DFT-r2SCAN run on yttrium indium tin bromide YInSnBr6 (P312), (11-20) surface, 3.7 Å thick film finished: ionization energy = 6.59 eV
DFT-r2SCAN run on cubic Laves phase PuRh2, neutral Pu-site vacancy (VPu), 24-site supercell finished: density of states within about 0.4 eV of the Fermi level = 1.520 states/eV per atom, spin polarisation near the Fermi level = 71.23 %, net spin moment of the cell = 31.46 μB, largest spin moment on one atom = 5.033 μB
DFT-r2SCAN run on titanium manganese silicide Ti2Mn3Si (P63/mmc), neutral Si-site vacancy (VSi), 36-atom cell, chemical potentials of the pure elements finished: defect formation energy = 3.73 eV
r2SCAN+SOC run on calcium lanthanum nitride CaLa4N4 (I4/m), (100) surface, 8.2 Å thick film (remark: doubtful: it includes the strain energy of another functional's geometry) finished: surface energy = 0.68 J/m2
SevenNet-0 (machine-learned potential) run on YBiSb4O8BrCl (I4mm) finished: bulk modulus = 60 GPa
DFT-HSE06 run on Sc6BiO12 (R-3), (11-20) surface, 9.4 Å film finished: work function = 6.34 eV
r2SCAN+rVV10 run on PbGeTeO6 (P312) finished: volume = 13.6 Å³/atom
DFT-r2SCAN run on lithium palladium antimonide Li2PdSb (F-43m), neutral Sb-site vacancy (VSb), 32-atom cell, chemical potentials of the pure elements finished: defect formation energy = 2.51 eV
DFT-r2SCAN run on Fe3CoPtNi3 intermetallic (Fmmm) (remark: doubtful: it includes the strain energy of another functional's geometry) finished: energy of formation = -0.13 eV/atom
DFT-HSE06 run on RhCu2Al3 (P-3m1), (11-20) surface, 6.3 Å film finished: work function = 4.82 eV
PET-OMat-S (machine-learned potential) run on Co12NiPd3 intermetallic (P-6m2) finished: bulk modulus = 177 GPa
HISS run on hafnium zirconium vanadium sulfide Hf2ZrVS8 (P2/m), N atom occupying a S lattice site (N_S) (next to 2 Hf and 1 V), substituted fraction x = 1/16 finished: net spin moment of the cell = 1 μB, largest spin moment on one atom = 1.089 μB
DFT-r2SCAN run on Ir4Pt5 intermetallic (I4/mmm), (100) surface, 8.2 Å thick film finished: mean distance to the nearest neighbour = 2.631 Å, distance between the film's outermost nuclei = 6.694 Å, shortest distance between two atoms = 2.521 Å
DFT-HSE06 run on AuCu3-type TbTl3 (remark: not the ground state) finished: density of states within about 0.4 eV of the Fermi level = 1.184 states/eV per atom, spin polarisation near the Fermi level = -67.91 %, largest spin moment on one atom = 6.103 μB
DSH run on Rb2LiAsO4 (Cmc21), F atom occupying an O lattice site (FO) (site 3 of 3), substituted fraction x = 1/24 finished: calculated widest gap near the Fermi level = 4.961 eV, calculated gap between filled and empty levels = 4.961 eV, net spin moment of the cell = 1 μB, largest spin moment on one atom = 0.255 μB
r2SCAN+rVV10 run on yttrium iron germanide Y3Fe2Ge7 (P2/m), Si atom occupying a Ge lattice site (SiGe) (site 4 of 4), substituted fraction x = 1/14 finished: substitution energy = -0.15 eV
r2SCAN+SOC run on ordered Ba0.8Ca0.2F2 (I4/m) finished: calculated smallest direct gap = 7.379 eV
DFT-PBEsol run on ordered HfSb0.5As0.25P0.25 (P-3m1), (11-20) surface, 3.8 Å thick film finished: surface energy = 1.23 J/m2
DFT-r2SCAN run on TiWPt2Si4 (P2/m) finished: density of states within about 0.4 eV of the Fermi level = 0.374 states/eV per atom
DFT-HSE06 run on PtIn6 intermetallic (P4/mmm), Fe atom occupying a Pt lattice site (FePt), substituted fraction x = 1/4 finished: substitution energy = 2.14 eV
PET-MAD-S 1.6 (machine-learned potential) run on Y2Pt6Si (C2/m) finished: bulk modulus = 157 GPa
AM05 run on zirconium oxide Zr4O (Pm-3m), neutral O-site vacancy (VO), O-rich environment, 40 atoms per supercell (remark: doubtful: it includes the strain energy of another functional's geometry) finished: defect formation energy = 6.21 eV
AM05 run on Ba2Rh5Ge4 (Fmmm), neutral Rh-on-Ge antisite, 33-atom cell finished: density of states within about 0.4 eV of the Fermi level = 0.450 states/eV per atom
HSE12s run on WPd3 intermetallic, film, in (100) orientation,, t_film ≈ 9 Å, surface ∥ parent {0001}_hex, Au replacing the outermost Pd finished: density of states within about 0.2 eV of the Fermi level = 0.606 states/eV per atom
DFT (LDA) run on cadmium zinc sulfide CdZn6S7 (C2), neutral S-site vacancy (VS) (site 1 of 4), 28-atom cell, chemical potentials of the pure elements (remark: doubtful: it includes the strain energy of another functional's geometry) finished: defect formation energy = 4.41 eV
DFT-PBEsol run on trigonal potassium hexahydridosilicate (remark: without LO-TO splitting) finished: top optical phonon = 1756 cm-1; vs expt.: K2SiH6 (Fm-3m): highest zone-centre phonon 1739 cm⁻¹ (powder, Raman)
HISS run on Ti4Fe intermetallic (I4/m), (100) surface, 14.1 Å thick film (remark: doubtful: it includes the strain energy of another functional's geometry) finished: surface energy = 2.86 J/m2
MACE-MPA-0 (machine-learned potential) run on Y3CuGa2Al3 intermetallic (P-62m) finished: shear modulus (Hill average) = 48.16 GPa, Young's modulus (Hill average) = 119.5 GPa, elastic constant C11 = 128.1 GPa, elastic constant C12 = 52.30 GPa, elastic constant C13 = 50.39 GPa, elastic constant C33 = 127.9 GPa
DFT-PBEsol run on CdHgTe2 (P3m1), Au substituting for Hg (site 2 of 2), 1 in 8 finished: substitution energy = 0.63 eV
DFT-PBEsol run on LaPd6Bi intermetallic (P4/mmm), Au atom occupying a Pd lattice site (AuPd) (next to 4 La and 8 Pd), substituted fraction x = 1/24 finished: substitution energy = 0.17 eV
HISS run on niobium palladium germanide Nb9Pd25Ge2 (C2), well-separated dopants finished: density of states within about 0.4 eV of the Fermi level = 0.434 states/eV per atom
r2SCAN+SOC run on strontium lead fluoride Sr5Pb3F (Fmmm), neutral Sr-site vacancy (VSr) (4-fold site), 36-site supercell finished: density of states within about 0.4 eV of the Fermi level = 0.516 states/eV per atom